DFT results

When CsNi$_{12}$AlTi$_{2}$O$_{18}$ [No. 12] is calculated with r2SCAN+U, the incompressibility is 99 GPa.
As measured, Ta (bcc, Im-3m) has a bulk modulus of 200 GPa. We ran DFT-r2SCAN on Ta [Pm-3n] and found that its incompressibility is 206 GPa.
Experimentally, Bi2Se3 (rhombohedral tetradymite, R-3m) has a bulk modulus of 53 GPa (300 K, high-pressure powder XRD). We ran r2SCAN+rVV10 on Bi$_{2}$Se$_{3}$ [No. 63] and found that its incompressibility is 33 GPa.
We ran DFT-r2SCAN on FeSi$_{6}$P$_{4}$ [No. 1] and found that its incompressibility is 105 GPa.
When Ba$_{2}$Gd$_{5}$Sb$_{3}$Te$_{4}$ [No. 166] is calculated with DFT-r2SCAN, the incompressibility is 51 GPa.
When NaVO$_{3}$ [No. 60] is calculated with DFT-r2SCAN, the incompressibility is 39 GPa.
We ran r2SCAN+D4 on Zr$_{3}$Bi$_{2}$P$_{2}$ [No. 166] and found that its incompressibility is 49 GPa.
We ran r2SCAN+D4 on GaTeI [No. 156] and found that its incompressibility is 20 GPa.
We ran r2SCAN+rVV10 on Ta$_{3}$Ru$_{8}$Al$_{3}$Sn$_{2}$ [No. 221] and found that its incompressibility is 253 GPa.
We ran DFT-r2SCAN on ScNbSi$_{2}$O$_{8}$ [No. 119] and found that its incompressibility is 231 GPa.
We ran r2SCAN+rVV10 on chalcopyrite MgSnSb$_{2}$ and found that its incompressibility is 42 GPa.
We ran DFT-PBEsol on monoclinic C15 Ca1 Sr1 Th2 Y8 [#10] and found that its incompressibility is 92 GPa.
When Sc$_{2}$W$_{2}$C$_{3}$N [No. 166] is calculated with DFT-r2SCAN, the incompressibility is 286 GPa.
When Ca$_{5}$V$_{3}$O$_{13}$ [No. 2] is calculated with r2SCAN+U, the incompressibility is 78 GPa.
We ran r2SCAN+rVV10 on Hf$_{2}$Si$_{2}$TeSe [No. 99] and found that its incompressibility is 66 GPa.
We ran DFT-r2SCAN on Zr$_{5}$CN$_{4}$ [No. 166] and found that its incompressibility is 254 GPa.
We ran DFT-r2SCAN on LuNi [Cmcm] and found that its incompressibility is 93 GPa.
When TiRu$_{4}$Si$_{5}$ [No. 123] is calculated with DFT-r2SCAN, the incompressibility is 223 GPa.
When AgAu$_{2}$TaTe$_{4}$ [No. 156] is calculated with r2SCAN+rVV10, the incompressibility is 70 GPa.
When Mn$_{6}$Ti$_{8}$O$_{25}$ [No. 221] is calculated with r2SCAN+rVV10, the incompressibility is 120 GPa.
We ran DFT-r2SCAN on TaCo [No. 63] and found that its incompressibility is 218 GPa.
We ran DFT-r2SCAN on NiCr2Te3 [R-3c] and found that its incompressibility is 64 GPa.
When Cs$_{4}$Rb$_{6}$K$_{4}$Si$_{4}$Te$_{3}$F$_{24}$ [No. 166] is calculated with DFT-r2SCAN, the incompressibility is 16 GPa.
When CsK$_{3}$LaBi$_{3}$S$_{8}$ [No. 155] is calculated with DFT-r2SCAN, the incompressibility is 25 GPa.